First-principles data

Crystal	Symmetry	System	Functional	Volume [Å³/atom]	expt.
orthorhombic nickel monosilicide	Pnma	under 5 GPa pressure	DFT-PBE	12	NiSi (Pnma) at ambient pressure: volume = 12.10 Å³/atom (diffraction)
monoclinic Fe2Co3Ni	Cm	(100) plane strained biaxially by +0.75%	EAM (force field)	11	-
trigonal PtNiAl3	P3m1	uniaxial strain ε = +0.8% along [1-100]	DFT-PBE	15	-
monoclinic BiSbTe3	P21/m	-	PET-OMat-S+D3(BJ) (machine-learned potential)	33	-
fluorite-type cobalt disilicide	-	(110) plane strained biaxially by +1.6%	DFT (r2SCAN)	13	unstrained CoSi2 (Fm-3m): volume = 12.87 Å³/atom (diffraction)
orthorhombic SrCoB3O7	Cmme	-	PBE+U	9	-
TiV2NbO8	C2/m	+0.8% biaxial strain in the (010) plane	DFT-PBE	11	-
ScVSi2	Pmma	at 5 GPa	DFT-PBE	15	-
elpasolite cesium sodium indium chloride	-	(001) plane strained biaxially by +1.6%	PET-OMAD-S+D3(BJ) (machine-learned potential)	28	-
tetragonal La2NiO4	I4/mmm	-	DFT-PBE	13	volume = 13.52 Å³/atom (diffraction)
rhombohedral ordered In0.5Al1.5O3	R3	(0001) plane strained biaxially by +2.4%	MACE-MPA-0 (machine-learned potential)	10	-
orthorhombic IrCu3	Cmmm	-	DFT-PBEsol	12	-
rhombohedral ScBi2TiO6	R3	-	DFT-PBE	13	-
orthorhombic LuHfNbAl	Pmm2	-	DFT-PBE	21	-
In3GaSb4	P-43m	-	SevenNet-0 (machine-learned potential)	35	-
simple cubic elemental silicon	-	-	PET-OMAD-S (machine-learned potential)	16	Si (Fd-3m): volume = 20.02 Å³/atom (300 K, diffraction)
orthorhombic CoFe	Imma	-	PET-OMat-S (machine-learned potential)	11	CoFe (Pm-3m): volume = 11.66 Å³/atom (diffraction)
monoclinic ordered Sn0.5Ge0.5Se0.75Te0.25	Pm	-	rev-vdW-DF2	27	-
Hf2ZrMoN4	P-6m2	P-6m2 order with 14% unlike pairs	DFT-PBEsol	11	-
orthorhombic AlB3N4	Imm2	-	PBE+D3(BJ)	10	-
orthorhombic ordered InTe0.5S0.5	Ima2	under 1 GPa pressure	DFT-PBE	29	-
monoclinic SnSSe	Cm	-	rev-vdW-DF2	25	-
tetragonal MoAg	P4/nmm	-	DFT-PBEsol	16	-
monoclinic Ta5Pt3Si8	Pm	(001) plane strained biaxially by +1.5%	PET-OMAD-S (machine-learned potential)	15	-